formula & space group & case & theory & remark & result & expt. \\
\hline
orthorhombic SnHfGa2Cu2O8 & Imm2, no. 44 & - & DFT (r2SCAN) & - & electronic DOS in a window of about ±0.4 eV centered on the Fermi energy 0.228 states/eV per atom; spin polarisation in the vicinity of the Fermi level -65.60 %; largest on-site spin moment 0.195 μB & - \\
BiTaC2 & P3m1 & - & PBE+D3(BJ) & - & lattice parameter a 3.585 angstrom; unit cell dimension c 18.70 angstrom; volumetric mass density 9.907 g/cm3; average nearest-neighbor distance 2.170 angstrom & - \\
orthorhombic intermetallic NiZnSn8 & C222, no. 21 & - & DFT (r2SCAN) & - & electronic DOS in a window of about ±0.2 eV centered on the Fermi energy 0.458 states/eV per atom & - \\
Ni20B6Sn3 & Fm-3m & +3% uniaxial strain along [111] & PET-OMat-S (machine-learned potential) & - & elastic strain energy 5.595 meV per atom; uniaxial stress (+ tensile, − compressive) 5.569 GPa & - \\
delta1-molybdenum mononitride & - & -1% biaxial strain in the (10-10) plane & DFT (PBEsol) & without LO-TO splitting & highest Γ-point phonon frequency 528 cm-1 & - \\
Nb2O5 & Pbam & - & DFT (r2SCAN) & - & energy difference ΔE with respect to the I4/mmm phase -70.62 meV per atom & - \\
tetragonal ScTiN2 (scandium titanium nitride) & P4/mmm, no. 123 & at 5 GPa & DFT (PBEsol) & - & softest optical mode frequency at q = 0 (negative if unstable) 288.6 cm-1 & - \\
orthorhombic PtV2O6 (platinum vanadium oxide) & Cmmm, no. 65 & - & PBE+U & - & net spin moment 0.00 Bohr magnetons per atom & - \\
orthorhombic magnesium silicon nitride & - & +0.8% biaxial strain in the (001) plane & PET-OMat-S (machine-learned potential) & - & volume per atom 11.0 Å^3/atom & - \\
orthorhombic MgCuP (magnesium copper phosphide) & Pnma, no. 62 & +1.5% shear strain between [100] and [001] & hybrid DFT (HSE06) & - & calculated band-gap energy 0.52 eV & - \\
cubic niobium-tin & Pm-3m, no. 221 & - & PET-MAD-S 1.6 (machine-learned potential) & - & formation energy per atom -0.12 eV atom⁻¹ & NbSn0.3333 (alloy, Pm-3n): formation enthalpy -21.59 kJ/mol, or -0.1678 eV/atom (298 K, Knudsen effusion mass spectrometry at high temperature) \\
PtNi3SiGe3 & Pm & - & DFT (PBEsol) & - & volume per atom 13.6 Å^3/atom & - \\